According to r2SCAN+rVV10 with independent particles and HSE06's gap, at long wavelengths, HfSnS3 (Pnma) (gap: HSE06, wavelength: 589, thickness: 500) has a long-wavelength refractive index (IPA) of 2.87 and a zero-frequency birefringence at the independent-particle level of 0.079.
According to DFT (r2SCAN), the (001) surface of Na3Au2Pb (Fmm2) has an E_surf of 0.45 J m⁻².
At the DFT (r2SCAN) level, the Ba₃In₂WO₉(011̄1) surface (P3̄m1, No. 164) shows an E_surf of 1.11 J m⁻².
At the hybrid DFT (HSE06) level, Mg₂SnSiP₄ (I4̄, No. 82) shows a computed minimum direct band gap of 2.33 eV, a computed band gap with SOC of 2.32 eV, a calculated density of 2.90 g/cc and an E_compound − E_competing phases of 5 meV per atom.
According to DFT (r2SCAN), PrAl₂Si₂ (P3̄m1, No. 164) has a bulk modulus B_0 of 80 GPa.
According to RPBE, the ordered Hf₁.₅Ti₀.₅N(101) surface (Pm, No. 6) has an adsorption energy of intact N₂ (RPBE) of -1.89 eV.
According to DFT (r2SCAN), the La₃Pd₄Sb₄(103) surface (Immm, No. 71) has a work function of 3.18 eV.
According to r2SCAN+U, Mg₃NiO₄ (Pm3̄m, No. 221) has a net spin moment of 0.00 μB per atom.
At the the Wannier-Mott model (on r2SCAN's masses and permittivity) level, MgZrN₂ (I4₁/amd, No. 141) (remark: by the Wannier-Mott model) shows a computed binding energy of the exciton associated with the optical gap of 0.04 eV.
According to DFT (r2SCAN), Zr (zirconium) (P6̄m2, No. 187) (no spin) has a volume of 23.9 Å³ per atom. Experiment gives Zr (Im-3m) a volume of 23.72 Å³/atom (diffraction).
At the DFT (r2SCAN) level, V₂Mn₃Al (Cmmm, No. 65) shows a calculated density of 5.93 g/cc, an E_compound − E_competing phases of 3 meV per atom, an atomization energy per atom of 4.07 eV per atom and a DOS at the Fermi level of 0.31 per eV per atom.
According to DFT (r2SCAN), AlB2-type hafnium diboride (P6/mmm, No. 191) has a calculated density of 11.21 g/cc, an E_compound − E_competing phases of -271 meV per atom, an atomization energy per atom of 7.32 eV per atom and a DOS at the Fermi level of 0.09 per eV per atom. Experimentally, it has a density of 11.2 g/cm³ (AlB2 type, X-ray density) and a cohesive energy of 494 kcal/mol (derived from formation enthalpy at 298 K).